* Zn3S2Se in Imm2, -1% biaxial strain in the (010) plane: Stillinger-Weber (force field) strain energy 1.770 meV atom⁻¹, average in-plane stress (tensile positive) -1.404 GPa
* WZ gallium(III) arsenide: DFT (r2SCAN) average electron effective mass 0.05 m_e [observed: GaAs (phase not stated): electron mass = 0.067 m_e (zone centre)]
* AlB3N3P in P3m1, trigonal: r²SCAN+D3(BJ) cell length a 2.861 Å, lattice parameter c 14.81 Å, ρ_calc 2.094 g cm⁻³, average distance from each atom to its closest neighbor 1.664 Å
* silicon carbide (SiC) in P3m1, trigonal, at 3 gigapascals: DFT (PBE) direction-averaged hole mass mh (harmonic mean) 0.572 m_e [observed: SiC (6H, P63mc): hole mass = 1 m_e (p-type, Hall measurements)]
* Sr2TiSnO6 in I4/m, tetragonal: DFT (PBE) cell length a 5.648 Å, lattice parameter c 8.111 Å, ρ_calc 5.619 g cm⁻³, average distance from each atom to its closest neighbor 2.115 Å
* ilmenite-type NaNbO3 in R-3: HSE06@PBE calculated Eg^dir 6.143 eV [observed: NaNbO3 (Pbcm): smallest direct gap = 4.45 eV (295 K, spectroscopic ellipsometry)]
* cristobalite-like boron phosphate, +1.6% (001) biaxial strain: PBEsol+D3(BJ) average electron effective mass 0.58 m_e
* Nb2CN in P4/mmm, tetragonal, +4.5% axial strain in the [100] direction: DFT (r2SCAN) mean atomic volume 11.2 Å^3/atom